Ni1 Pt7 Sn1 in Imm2, no. 44 by DFT (PBEsol) -> density 18.97 g/cm³, mean nearest-neighbour distance 2.712 angstrom, lattice parameter along the a axis 3.914 angstrom, unit cell dimension b 8.358 angstrom, c lattice constant 8.260 angstrom, average of the 12 shortest interatomic distances from the Ni site 2.738 angstrom
Cu1 Fe2 In1 S4 in I-42m, no. 121 by MACE-MPA-0 (machine-learned potential) (remark: without LO-TO splitting) -> highest phonon wavenumber at q = 0 (without LO–TO splitting) 293 cm⁻¹
Bi2 Li1 Nb1 O6 in R3, no. 146, ordered R3 structure with 40% unlike-atom pairs by HSE12s (remark: doubtful: a label or description may not fit the structure that was computed) -> absorption edge at α = 10 μm⁻¹ 3.991 eV, R at 589 nm 18.34 %, 589 nm refractive index 2.498, extinction coefficient k at 589 nm 0.000, 193 nm refractive index 2.595, extinction coefficient k at 193 nm 1.697
Ru1 Sc6 Se2 in P-62m, no. 189 by SCAN (remark: doubtful: it includes the strain energy of another functional's geometry) -> formation energy -0.94 eV atom⁻¹
Li2Cd2PSb in R3m by BEEF-vdW -> lowest zone-center optical phonon frequency (negative if imaginary) 45.85 cm⁻¹
Ir2 Mg1 Ta1 in P4/mmm, no. 123 by HSE06 hybrid DFT -> electronic DOS in a window of about ±0.2 eV centered on the Fermi energy 0.451 states/eV per atom, average band velocity magnitude at EF 5.897 10⁵ m/s
Al2 In4 Sr3 in C2/m, no. 12 by optB86b-vdW (remark: doubtful: it includes the strain energy of another functional's geometry) -> formation energy -0.40 eV atom⁻¹
Al1 Fe3 N4 in R3m, no. 160, +1.2% (0001) biaxial strain by MACE-MPA-0 (machine-learned potential) -> atomic volume 10.3 Å³/atom
S1 Se5 W3 in Cm, no. 8 by HSE06 hybrid DFT -> theoretical VBM–CBM gap 0.00 eV
Bi1 Ca2 Co1 O6 in C2/m, no. 12 by DFT (PBEsol) -> formation energy -1.85 eV atom⁻¹
ordered Hf0.5Ti0.5Si0.5Ge0.5 in P21/m, no. 11, +2.4% (001) biaxial strain by r2SCAN meta-GGA -> longest Si–neighbour distance in the first coordination sphere 2.864 angstrom, relative change in the (001) interplanar spacing -2.077 %
Ir1 Ti3 in Immm, no. 71 by r2SCAN+D3(BJ)-ATM -> atomic volume 15.4 Å³/atom; vs lab value: Ir1 Ti3 (Pm-3n): volume = 15.64 Å³/atom (diffraction)